Mo₂S₈Zr [C2/m] | r²SCAN+rVV10 | unit-cell parameter a: 10.91 angstrom | length of lattice vector b: 7.449 angstrom | c: 6.178 angstrom | density: 3.579 g/cm3 | mean nearest-neighbour distance: 2.239 angstrom | lattice angle β of the conventional cell: 94.60 °
As₂GeTe₄ [R-3m] | rev-vdW-DF2 | unit-cell parameter a: 4.125 angstrom | c: 39.60 angstrom | density: 6.255 g/cm3 | mean nearest-neighbour distance: 2.902 angstrom | shortest center-to-vertex distance in the As coordination polyhedron: 2.857 angstrom | first-shell As bond distance (max.): 3.017 angstrom; vs experiment: a = 4.083, c = 40.38 Å (trigonal), density 6.26 g/cm³ (trigonal, X-ray density)
Ge₂SeTe [Pmn2₁], (010)-plane biaxial strain: +1.2% | r²SCAN+rVV10 | unit-cell parameter a: 4.023 angstrom | length of lattice vector b: 11.32 angstrom | c: 4.678 angstrom | density: 5.485 g/cm3 | mean nearest-neighbour distance: 2.642 angstrom | shortest center-to-vertex distance in the Ge coordination polyhedron: 2.538 angstrom
In₅PSb₄ [I-4], under 3 GPa pressure | DFT (r2SCAN) | unit-cell parameter a: 9.961 angstrom | c: 6.307 angstrom | density: 5.795 g/cm3 | mean nearest-neighbour distance: 2.656 angstrom | In-site bond length averaged over the 4 nearest neighbours: 2.733 angstrom
AlC₄Cs₂GaO₁₂ [P-1], +2% strain applied along the [100] axis | DFT (r2SCAN) | unit-cell parameter a: 4.849 angstrom | length of lattice vector b: 7.337 angstrom | c: 8.220 angstrom | density: 3.700 g/cm3 | mean nearest-neighbour distance: 1.525 angstrom | shortest center-to-vertex distance in the Cs coordination polyhedron: 2.998 angstrom
Cs₂H₆MnNa [P-3m1], (0001)-plane biaxial strain: -3% | DFT (PBEsol) | unit-cell parameter a: 5.990 angstrom | c: 5.589 angstrom | density: 3.345 g/cm3 | mean nearest-neighbour distance: 1.999 angstrom | shortest center-to-vertex distance in the Cs coordination polyhedron: 3.022 angstrom | first-shell Cs bond distance (max.): 3.029 angstrom
AsGa₄NSb₂ [P3m1] | DFT (r2SCAN) | unit-cell parameter a: 3.983 angstrom | c: 13.28 angstrom | density: 5.564 g/cm3 | mean nearest-neighbour distance: 2.336 angstrom
IrRu5 [Cmmm], -1% biaxial strain in the (001) plane | DFT (r2SCAN) | unit-cell parameter a: 3.763 angstrom | length of lattice vector b: 11.28 angstrom | c: 3.832 angstrom | density: 14.24 g/cm3 | mean nearest-neighbour distance: 2.652 angstrom | shortest center-to-vertex distance in the Ru coordination polyhedron: 2.643 angstrom
rutile magnesium difluoride, (110)-plane biaxial strain: +1% | DFT (r2SCAN) | unit-cell parameter a: 4.637 angstrom | c: 3.077 angstrom | density: 3.128 g/cm3 | mean nearest-neighbour distance: 1.989 angstrom | shortest center-to-vertex distance in the F coordination polyhedron: 1.976 angstrom | first-shell F bond distance (max.): 2.013 angstrom; vs experiment: unstrained MgF2 (P42/mnm): density 3.2 g/cm³; unstrained MgF2 (tetragonal, P42/mnm): a = 4.623, c = 3.052 Å (298 K)
C₆H₁₄N₄O₄S₂ [P-1], under 0.5 GPa pressure | HSE06+D3 | unit-cell parameter a: 5.829 angstrom | length of lattice vector b: 7.370 angstrom | c: 8.313 angstrom | density: 1.530 g/cm3 | mean nearest-neighbour distance: 1.145 angstrom | shortest center-to-vertex distance in the O coordination polyhedron: 1.211 angstrom; vs experiment: C6H14N4O4S2 (P-1): a = 6.101, b = 7.645, c = 8.446 Å (single crystal, 300 K, single-crystal X-ray diffraction, on the paper's own axes)
Au5In2Sn2 [P-3m1], at 1 GPa | DFT (PBEsol) | unit-cell parameter a: 4.315 angstrom | density: 12.74 g/cm3 | mean nearest-neighbour distance: 2.800 angstrom | shortest center-to-vertex distance in the Au coordination polyhedron: 2.745 angstrom | relative volume change: -1.561 %
Mg4Hf4Cu3AgZn4 [P-43m] | DFT (r2SCAN) | unit-cell parameter a: 6.435 angstrom | density: 8.546 g/cm3 | mean nearest-neighbour distance: 2.757 angstrom
TaNb2MoC4 [P-1], C2/m order | DFT (r2SCAN) | unit-cell parameter a: 3.138 angstrom | length of lattice vector b: 5.427 angstrom | c: 5.483 angstrom | density: 9.636 g/cm3 | mean nearest-neighbour distance: 2.199 angstrom
gallium sesquisulfide (Ga₂S₃) [I4₁md] | hybrid DFT (HSE06) | unit-cell parameter a: 6.786 angstrom | c: 10.71 angstrom | density: 3.174 g/cm3 | mean nearest-neighbour distance: 2.248 angstrom | shortest center-to-vertex distance in the S coordination polyhedron: 2.219 angstrom | first-shell S bond distance (max.): 2.342 angstrom; vs experiment: Ga2S3 (monoclinic, Cc): density 3.7 g/cm³ (298 K)
Si₂Sn₃ [R3m], -0.8% strain applied along the [11-20] axis | DFT (r2SCAN) | unit-cell parameter a: 4.334 angstrom | c: 53.07 angstrom | density: 4.785 g/cm3 | mean nearest-neighbour distance: 2.572 angstrom | shortest center-to-vertex distance in the Sn coordination polyhedron: 2.589 angstrom | first-shell Sn bond distance (max.): 2.845 angstrom
cotunnite hafnium dioxide, (001)-plane biaxial strain: +3% | DFT (r2SCAN) | unit-cell parameter a: 5.684 angstrom | length of lattice vector b: 3.399 angstrom | c: 6.278 angstrom | density: 11.53 g/cm3 | mean nearest-neighbour distance: 2.105 angstrom | shortest center-to-vertex distance in the Hf coordination polyhedron: 2.101 angstrom; vs experiment: unstrained HfO2 (tetragonal, P42/nmc): density 10 g/cm³
IrRu₃Zr₂ [R-3m], (0001)-plane biaxial strain: +0.75% | DFT (r2SCAN) | unit-cell parameter a: 5.179 angstrom | c: 12.90 angstrom | density: 11.27 g/cm3 | mean nearest-neighbour distance: 2.745 angstrom | shortest center-to-vertex distance in the Ru coordination polyhedron: 2.589 angstrom | first-shell Ru bond distance (max.): 2.618 angstrom
Fe₂NNiPt [P4/mmm], under 10 GPa pressure | DFT (PBEsol) | unit-cell parameter a: 3.746 angstrom | c: 3.740 angstrom | density: 12.01 g/cm3 | mean nearest-neighbour distance: 2.026 angstrom | shortest center-to-vertex distance in the N coordination polyhedron: 1.870 angstrom | first-shell N bond distance (max.): 1.873 angstrom
Ba₂Bi₂O₇ [Imma] | DFT (r2SCAN) | unit-cell parameter a: 8.023 angstrom | length of lattice vector b: 11.05 angstrom | c: 8.182 angstrom | density: 7.366 g/cm3 | mean nearest-neighbour distance: 2.187 angstrom
hexagonal iron monogermanide [P6/mmm], +1.5% strain applied along the [0001] axis | DFT (r2SCAN) | unit-cell parameter a: 4.977 angstrom | c: 4.173 angstrom | density: 7.149 g/cm3 | mean nearest-neighbour distance: 2.504 angstrom | shortest center-to-vertex distance in the Fe coordination polyhedron: 2.489 angstrom | first-shell Fe bond distance (max.): 2.533 angstrom; vs experiment: unstrained FeGe (hexagonal, P6/mmm): a = 5.003 Å (X-ray diffraction)
modified spinel dimagnesium silicate | DFT (r2SCAN) | unit-cell parameter a: 5.694 angstrom | length of lattice vector b: 11.43 angstrom | c: 8.232 angstrom | density: 3.489 g/cm3 | mean nearest-neighbour distance: 1.780 angstrom | shortest center-to-vertex distance in the Si coordination polyhedron: 1.636 angstrom; vs experiment: a = 5.694, b = 11.46, c = 8.256 Å (diffraction, on the paper's own axes), density 3.47 g/cm³ (wadsleyite)
CaCl₈SrZn₂ [I-4] | DFT (r2SCAN) | unit-cell parameter a: 6.428 angstrom | c: 14.17 angstrom | density: 3.074 g/cm3 | mean nearest-neighbour distance: 2.390 angstrom
Pt3Al [Pm-3m], +2% biaxial strain in the (111) plane | DFT (r2SCAN) | unit-cell parameter a: 3.922 angstrom | density: 16.86 g/cm3 | mean nearest-neighbour distance: 2.740 angstrom | shortest center-to-vertex distance in the Pt coordination polyhedron: 2.740 angstrom | first-shell Pt bond distance (max.): 2.806 angstrom | out-of-plane strain normal to (111): -1.637 %; vs experiment: unstrained Pt3Al (Cu3Au type, Pm-3m): a = 3.876 Å; unstrained Pt3Al (phase not stated): density 17.453 g/cm³ (X-ray)
AsGa₂In₂P₃ [Pm], (001)-plane biaxial strain: +1.5% | DFT (r2SCAN) | unit-cell parameter a: 7.111 angstrom | length of lattice vector b: 4.108 angstrom | c: 7.015 angstrom | density: 4.622 g/cm3 | mean nearest-neighbour distance: 2.447 angstrom | shortest center-to-vertex distance in the P coordination polyhedron: 2.373 angstrom